formula; symmetry; system; observed; functional; theoretical E_g [eV]
K₂NaGaP₂ (potassium sodium gallium phosphide); Ibam, orthorhombic; +3% [010] uniaxial strain; -; revPBE; 1.39
intermetallic NbW₂Al₆; C222, orthorhombic; -; -; rSCAN; 0.00
CdZnO2; P3m1; -; -; HSE06; 1.50
WMoN₂ (tungsten molybdenum nitride); Cc, monoclinic; -3% equibiaxial strain in (001), other strain components zero; -; PBEsol; 0.00
Ca₂ZrTiO₆ (calcium zirconium titanium oxide); P4/mmm, tetragonal; keeping the Sr₂ZrTiO₆ lattice; -; HSE06; 3.06
m-ZrO₂; -; (010) in-plane biaxial strain of +1.6%; unstrained ZrO2 (monoclinic, P21/c): band gap = 5.83 eV (direct); GW (G₀W₀@PBEsol); 5.31
Ga₂PAs; P3m1, trigonal; -; Ga2PAs (alloy, F-43m): band gap = 2.0 eV (300 K); PBE+D3; 0.78
NbTa₃ZrHfC₆; Cm, monoclinic; uniaxial strain ∥ [001]: +2.25%, transverse dimensions constant; -; r2SCAN+rVV10; 0.00
InGa₃AlN₅ (indium gallium aluminum nitride); P1, triclinic; ordered P1 structure with 80% unlike-atom pairs; -; HSE06@PBE; 2.53
MnBi; P63/mmc; -; band gap = 0 eV (low-temperature phase, NiAs type, metallic, no gap); LDA (VWN); 0.00
K₂TaNbO₆ (potassium tantalum niobium oxide); Fm3̄m, cubic; -; KTa0.5Nb0.5O3 (alloy): band gap = 3.6 eV; PBE0; 3.84
InSbSeTe2; -; sheet, +1% biaxial strain in its plane; -; HSEsol; 1.07